{"compound": "Ni4O8SiSn", "space_group": "F-43m", "system": "↑↑↓↓", "method": "r2SCANh", "calculated minimum vertical band gap [eV]": 2.954, "maximum spin magnetic moment on a single atom [Bohr magnetons]": 1.704, "relative energy E_rel (ferromagnetic start = 0) [meV per Ni atom]": 9.704}
{"compound": "Ba2FeRuS6", "space_group": "Fm-3m", "method": "GGA-PBEsol", "ρ_calc [g cm⁻³]": 5.077, "average nearest-neighbor distance [Å]": 2.520, "a-axis lattice constant [Å]": 9.346, "mean S-site bond distance (CN = 2) [Å]": 2.336}
{"compound": "Mg5Zn", "space_group": "Amm2", "method": "HSE06 hybrid DFT", "near-Fermi-level density of states (DOS, window half-width ≈ 0.2 eV) [states/eV per atom]": 0.325}
{"compound": "Cr", "space_group": "Im-3m", "system": "-1% biaxial strain in the (001) plane", "method": "r2SCAN meta-GGA", "mean atomic volume [Å³/atom]": 11, "measured": "unstrained Cr (Im-3m): volume = 11.99 Å³/atom (diffraction)"}
{"compound": "CdMn2SSe2", "space_group": "Imm2", "method": "r2SCAN meta-GGA", "remark": "not the ground state", "E_form [eV/atom]": -0.9}
{"compound": "BiNbO6Pb2", "space_group": "C2/m", "method": "OFR2", "mean atomic volume [Å³/atom]": 15}
{"compound": "pyrochlore yttrium zirconate", "system": "+2.4% [001] uniaxial strain", "method": "HSEsol", "calculated minimum vertical band gap [eV]": 4.360}
{"compound": "AlIn2P2Sb", "space_group": "P-3m1", "method": "RPA@r2SCAN", "E_form [eV/atom]": -0.1}
{"compound": "Ge3MoS4Se4", "space_group": "P3m1", "method": "HSE06 hybrid DFT", "calculated band gap [eV]": 0.0}
{"compound": "PbMoO4", "space_group": "I41/amd", "method": "PET-MAD-S 1.6 (machine-learned potential)", "elastic stiffness c44 [GPa]": 13.38, "ν_VRH": 0.388, "longitudinal sound velocity v_l (polycrystalline) [km s⁻¹]": 3.905, "transverse sound velocity v_t of the polycrystalline aggregate [km s⁻¹]": 1.673, "Debye temperature Θ_D from the average sound velocity [K]": 218.4, "measured": "PbMoO4 (I41/a): Poisson's ratio = 0.348 (298 K, Hill average from single-crystal elastic constants, ultrasonic pulse), longitudinal speed of sound = 3630 m/s, transverse speed of sound = 1.899 km/s (298 K, Hill average from single-crystal elastic constants, ultrasonic pulse), Debye temperature = 190 K (from elastic constants)"}
{"compound": "Al2NbO8V", "space_group": "Pmma", "system": "ε_biax = +2.4% in the (001) plane", "method": "GGA-PBEsol", "m_h* (harmonic average over directions) [mₑ]": 1.498}
{"compound": "FeNi5", "space_group": "Cmmm", "system": "+3% [001] uniaxial strain", "method": "PET-OMat-S (machine-learned potential)", "mean atomic volume [Å³/atom]": 11}
{"compound": "CaFO", "space_group": "C2/m", "system": "ε_biax = +1.2% in the (001) plane", "method": "HSE06+BSE", "E_b^exc of the direct-exciton ground state [eV]": 3.505, "refractive index at 589 nm including excitonic effects": 1.681}
{"compound": "Co4Ta5W", "space_group": "P4/mmm", "method": "HSE06 hybrid DFT", "remark": "doubtful: a missing or small moment may come from starting with too little spin, or none", "incompressibility [GPa]": 243}
{"compound": "Ba2IrO4", "space_group": "I4/mmm", "system": "-1% biaxial strain in the (001) plane", "method": "PET-OMat-S (machine-learned potential)", "mean atomic volume [Å³/atom]": 16}
{"compound": "CsTl2NbTe4", "space_group": "I-42m", "method": "AK13", "remark": "doubtful", "m_e* [mₑ]": 1.66}